{"formula": "wurtzite cadmium selenide", "xc": "DFT-PBEsol", "unit-cell parameter a [angstrom]": 4.302, "c-axis lattice parameter [angstrom]": 7.021, "calculated density [g/cm³]": 5.648, "mean nearest-neighbour (NN) spacing [angstrom]": 2.633, "mean Se–neighbor distance (4 nearest neighbors) [angstrom]": 2.634, "experiment": "a = 6.05 Å, density = 5.66 g/cm³"}
{"formula": "rhombohedral ordered In0.5Al0.5Sb", "sg": "R3m", "case": "antimony-site germanium (next to 3 Al and 1 In), site fraction 1/14", "xc": "DFT-PBE", "unit-cell parameter a [angstrom]": 4.504, "c-axis lattice parameter [angstrom]": 22.25, "average distance from the impurity site to the 4 nearest atoms [angstrom]": 2.566, "relative change in volume per atom [%]": -1.744}
{"formula": "MnP-type platinum monogermanide", "xc": "DFT-PBEsol", "unit-cell parameter a [angstrom]": 5.741, "b-axis lattice constant [angstrom]": 3.696, "c-axis lattice parameter [angstrom]": 6.099, "calculated density [g/cm³]": 13.74, "mean nearest-neighbour (NN) spacing [angstrom]": 2.488, "smallest interatomic separation [angstrom]": 2.488, "experiment": "a = 5.732, b = 3.701, c = 6.088 Å (diffraction, on the paper's own axes)"}
{"formula": "rutile vanadium dioxide", "xc": "DFT-PBEsol", "unit-cell parameter a [angstrom]": 4.529, "c-axis lattice parameter [angstrom]": 2.803, "calculated density [g/cm³]": 4.791, "mean nearest-neighbour (NN) spacing [angstrom]": 1.903, "smallest interatomic separation [angstrom]": 1.903, "experiment": "a = 4.53, c = 2.869 Å (rutile, tetragonal high-temperature phase), density = 4.65 g/cm³ (C4 (rutile type))"}
{"formula": "calcite-type chromium borate", "case": "oxygen-site chlorine, Cl doping level: 8.33%", "xc": "DFT-PBEsol", "unit-cell parameter a [angstrom]": 4.680, "c-axis lattice parameter [angstrom]": 14.77, "d_avg (doped site to nearest atom) [angstrom]": 1.832, "relative change in volume per atom [%]": 9.045}
{"formula": "GeGa2Te4", "case": "sheet", "xc": "DFT-PBEsol", "unit-cell parameter a [angstrom]": 3.997, "geometric thickness (center to center of the outermost atoms) [angstrom]": 10.07}
{"formula": "cubic Laves phase Ni2Hf", "case": "hafnium-site titanium, site fraction 1/8", "xc": "DFT-PBEsol", "unit-cell parameter a [angstrom]": 6.809, "average distance from the impurity site to the 16 nearest atoms [angstrom]": 2.828, "relative change in volume per atom [%]": -1.092}
{"formula": "Pb2CdI6", "sg": "P3m1", "case": "Ag substituting for Pb (site 1 of 2), 1 in 8", "xc": "rev-vdW-DF2", "unit-cell parameter a [angstrom]": 4.412, "c-axis lattice parameter [angstrom]": 20.98, "average distance from the impurity site to the 6 nearest atoms [angstrom]": 3.014, "relative change in volume per atom [%]": -1.768}
{"formula": "trigonal ordered W0.5Mo0.5S1.5Se0.5", "sg": "P3m1", "xc": "PBE+D3(BJ)", "unit-cell parameter a [angstrom]": 3.180, "c-axis lattice parameter [angstrom]": 12.26}
{"formula": "orthorhombic Al6ZnPd", "sg": "Pmmm", "case": "palladium-site gold, Au doping level: 25%", "xc": "DFT-PBEsol", "unit-cell parameter a [angstrom]": 2.854, "b-axis lattice constant [angstrom]": 5.667, "c-axis lattice parameter [angstrom]": 7.684, "average distance from the impurity site to the 12 nearest atoms [angstrom]": 2.774, "relative change in volume per atom [%]": 0.795}
{"formula": "tetragonal RuZrSr2O6", "sg": "I4/m", "xc": "DFT-PBEsol", "unit-cell parameter a [angstrom]": 5.636, "c-axis lattice parameter [angstrom]": 8.075, "calculated density [g/cm³]": 6.003, "mean nearest-neighbour (NN) spacing [angstrom]": 2.111, "mean Sr–neighbor distance (12 nearest neighbors) [angstrom]": 2.837}
{"formula": "CoNiSi2", "sg": "Pmn21", "case": "Sb substituting for Si (site 2 of 2), under -1.5% of biaxial strain in the (100) plane (on the ordered crystal's own axes), 12.5% Sb", "xc": "DFT-PBEsol", "unit-cell parameter a [angstrom]": 3.361, "b-axis lattice constant [angstrom]": 5.088, "c-axis lattice parameter [angstrom]": 5.634, "average distance from the impurity site to the 8 nearest atoms [angstrom]": 2.538, "relative change in volume per atom [%]": 4.242}
{"formula": "trigonal ordered Ga2.5Al0.5N2P", "sg": "P3m1", "case": "nitrogen-site oxygen (site 4 of 4), O doping level: 8.33%", "xc": "DFT-PBE", "unit-cell parameter a [angstrom]": 3.439, "c-axis lattice parameter [angstrom]": 17.02, "average distance from the impurity site to the 4 nearest atoms [angstrom]": 2.127, "relative change in volume per atom [%]": 1.366}
{"formula": "fcc indium", "xc": "DFT-PBE", "unit-cell parameter a [angstrom]": 4.789, "calculated density [g/cm³]": 6.944, "mean nearest-neighbour (NN) spacing [angstrom]": 3.386, "smallest interatomic separation [angstrom]": 3.386, "experiment": "In (face-centred tetragonal, I4/mmm): density = 7.31 g/cm³ (293 K)"}
{"formula": "trigonal ordered VSSe0.5Te0.5", "sg": "P3m1", "case": "vanadium-site indium (next to 3 Se and 3 Te), In doping level: 25%", "xc": "PBE+D3(BJ)", "unit-cell parameter a [angstrom]": 3.279, "c-axis lattice parameter [angstrom]": 25.65, "average distance from the impurity site to the 6 nearest atoms [angstrom]": 2.986, "relative change in volume per atom [%]": 5.392}
{"formula": "tetragonal PbSnTe2", "sg": "P4/nmm", "xc": "DFT-PBEsol", "unit-cell parameter a [angstrom]": 4.501, "c-axis lattice parameter [angstrom]": 12.77}
{"formula": "hcp Pt", "sg": "P63/mmc", "xc": "DFT-r2SCAN", "unit-cell parameter a [angstrom]": 2.737, "c-axis lattice parameter [angstrom]": 4.766}
{"formula": "trigonal ordered W0.5Mo0.5Al5", "sg": "P312", "case": "aluminum-site silicon (site 4 of 5), site fraction 1/40", "xc": "DFT-PBEsol", "unit-cell parameter a [angstrom]": 4.873, "c-axis lattice parameter [angstrom]": 8.809, "average distance from the impurity site to the 12 nearest atoms [angstrom]": 2.754, "relative change in volume per atom [%]": -0.409}
{"formula": "α-cristobalite GeO2", "sg": "P41212", "xc": "DFT-PBEsol", "unit-cell parameter a [angstrom]": 4.980, "c-axis lattice parameter [angstrom]": 7.188, "calculated density [g/cm³]": 3.898, "mean nearest-neighbour (NN) spacing [angstrom]": 1.754, "smallest interatomic separation [angstrom]": 1.754, "experiment": "a = 4.99, c = 7.06 Å (α-cristobalite type); GeO2 (phase not stated): density = 4.228 g/cm³ (298 K)"}
{"formula": "rhombohedral ordered GaP0.5As0.25Sb0.25", "sg": "R3m", "case": "arsenic-site selenium, site fraction 1/4", "xc": "DFT-PBEsol", "unit-cell parameter a [angstrom]": 4.033, "c-axis lattice parameter [angstrom]": 39.24, "average distance from the impurity site to the 4 nearest atoms [angstrom]": 2.555, "relative change in volume per atom [%]": 1.203}
{"formula": "PbBr2", "sg": "P63mc", "xc": "rev-vdW-DF2", "unit-cell parameter a [angstrom]": 4.421, "c-axis lattice parameter [angstrom]": 12.54}
{"formula": "trigonal VWS3Se", "sg": "P3m1", "case": "selenium-site bismuth, site fraction 1/4", "xc": "PBE+D3(BJ)", "unit-cell parameter a [angstrom]": 3.166, "c-axis lattice parameter [angstrom]": 12.17, "average distance from the impurity site to the 3 nearest atoms [angstrom]": 3.021, "relative change in volume per atom [%]": 0.681}
{"formula": "GeSi3O8", "sg": "Cmmm", "case": "Sb substituting for Si (site 1 of 2), 1 in 6", "xc": "DFT-PBEsol", "unit-cell parameter a [angstrom]": 6.206, "b-axis lattice constant [angstrom]": 6.129, "c-axis lattice parameter [angstrom]": 5.643, "average distance from the impurity site to the 6 nearest atoms [angstrom]": 2.041, "relative change in volume per atom [%]": 8.573}
{"formula": "rhombohedral ordered Sn0.75Ge0.25Te", "sg": "R3m", "xc": "DFT-PBEsol", "unit-cell parameter a [angstrom]": 8.778, "c-axis lattice parameter [angstrom]": 10.85, "calculated density [g/cm³]": 6.459, "mean nearest-neighbour (NN) spacing [angstrom]": 2.964, "mean Te–neighbor distance (6 nearest neighbors) [angstrom]": 3.118}
{"formula": "monoclinic Cu5MgS6", "sg": "Cm", "case": "copper-site aluminum (site 1 of 5), Al doping level: 10%", "xc": "DFT-PBE", "unit-cell parameter a [angstrom]": 14.05, "b-axis lattice constant [angstrom]": 3.752, "c-axis lattice parameter [angstrom]": 8.966, "average distance from the impurity site to the 4 nearest atoms [angstrom]": 2.295, "relative change in volume per atom [%]": 1.302}
{"formula": "monoclinic ordered Sn0.1Ge0.7Si0.2", "sg": "Cm", "xc": "DFT-PBEsol", "unit-cell parameter a [angstrom]": 6.988, "b-axis lattice constant [angstrom]": 4.035, "c-axis lattice parameter [angstrom]": 16.69}
{"formula": "monoclinic GeSi2N4", "sg": "Pm", "xc": "DFT (LDA)", "unit-cell parameter a [angstrom]": 7.711, "b-axis lattice constant [angstrom]": 2.957, "c-axis lattice parameter [angstrom]": 7.739}
{"formula": "ZrS3", "sg": "P21/m", "case": "under +2% of biaxial strain in the (001) plane", "xc": "rVV10", "unit-cell parameter a [angstrom]": 5.290, "b-axis lattice constant [angstrom]": 3.746, "c-axis lattice parameter [angstrom]": 8.937, "experiment": "ZrS3 (P21/m): a = 5.111, b = 3.618, c = 8.973 Å (powder XRD at room temperature, on the paper's own axes)"}
{"formula": "monoclinic antimony selenoiodide", "sg": "P21/c", "xc": "PBE+D3(BJ)", "unit-cell parameter a [angstrom]": 4.109, "b-axis lattice constant [angstrom]": 10.39, "c-axis lattice parameter [angstrom]": 8.629}
{"formula": "carbon", "case": "fluorine on a lattice site in a sheet, site fraction 1/32", "xc": "DFT-PBEsol", "unit-cell parameter a [angstrom]": 2.420, "geometric thickness (center to center of the outermost atoms) [angstrom]": 2.005, "average distance from the impurity site to the 3 nearest atoms [angstrom]": 2.019, "relative variation of the area per atom [%]": -2.255}
{"formula": "triclinic K5Te3", "sg": "P-1", "xc": "DFT-PBE", "unit-cell parameter a [angstrom]": 6.538, "b-axis lattice constant [angstrom]": 10.32, "c-axis lattice parameter [angstrom]": 10.32}
{"formula": "trigonal Al2Ru", "sg": "P-3m1", "xc": "DFT-PBEsol", "unit-cell parameter a [angstrom]": 2.862, "c-axis lattice parameter [angstrom]": 6.232, "calculated density [g/cm³]": 5.826, "mean nearest-neighbour (NN) spacing [angstrom]": 2.536, "smallest interatomic separation [angstrom]": 2.536, "experiment": "Al2Ru (Fddd): density = 6.206 g/cm³ (X-ray)"}